[r2SCAN meta-GGA] rhombohedral ordered Mg₀.₈Cd₀.₂Se (space group R3m): calculated minimum direct band gap = 2.278 eV
[HSE06+D3(BJ)] tungstenite (tungsten disulfide) (space group P6₃/mmc), -1.5% axial strain in the [1-100] direction: calculated minimum direct band gap = 2.337 eV [experiment: unstrained WS2 (P63/mmc): smallest direct gap 1.97 eV (spectroscopic ellipsometry)]
[r2SCAN+D3(BJ)] rhombohedral zinc silicon nitride (ZnSiN₂) (space group R3m), biaxially strained by -1.5% in the (10-10) plane: calculated minimum direct band gap = 1.194 eV
[MS1] orthorhombic GaBP₂ (space group Pmc2₁): calculated minimum direct band gap = 1.059 eV
[TASK] orthorhombic BaSrZnSb₂ (space group Cmc2₁): calculated minimum direct band gap = 1.256 eV
[r2SCAN meta-GGA] rhombohedral ordered Mg₀.₅Hg₀.₅O (space group R-3m), at a pressure of 8 GPa: calculated minimum direct band gap = 2.649 eV
[LC-ωPBE] Zn3HgW2O8 (space group P1), +2.4% uniaxial strain along [001], other dimensions held: calculated minimum direct band gap = 6.654 eV
[r2SCAN meta-GGA] tetragonal W₂SO₅ (space group P4mm), biaxially strained by +0.5% in the (110) plane: calculated minimum direct band gap = 0.953 eV